Calculated properties

PET-MAD-S 1.6 (machine-learned potential) run on Pb2SeTe (C2/m) finished: mean atomic volume = 32 Å³ per atom
rev-vdW-DF2 run on B2NAs (P3m1), at 2 GPa finished: mean atomic volume = 11 Å³ per atom
r²SCAN run on TiCSi2O8 (C2) finished: mean atomic volume = 12 Å³ per atom
DFT-LDA run on rutile nickel difluoride (P4_2/mnm), +1% (001) biaxial strain (remark: doubtful) finished: mean atomic volume = 10 Å³ per atom; vs observed: unstrained NiF2 (P42/mnm): volume = 11.11 Å³/atom (diffraction)
GGA-PBE run on ordered Hg0.5Zn0.5S (P6_3mc), uniaxial strain ε = +0.75% along [1-100] finished: mean atomic volume = 23 Å³ per atom
MACE-MPA-0+D3(BJ) (machine-learned potential) run on ordered In0.5Ga0.5S (R3m), -1% (0001) biaxial strain finished: mean atomic volume = 24 Å³ per atom
PET-MAD-S 1.6 (machine-learned potential) run on ordered ZnGe0.5Si0.5N2 (Pc), uniaxial strain ε = -1.2% along [001] finished: mean atomic volume = 11 Å³ per atom
PET-OMAD-S (machine-learned potential) run on Sc3TiN4 (Pm-3m), +1.5% biaxial strain in the (110) plane finished: mean atomic volume = 11 Å³ per atom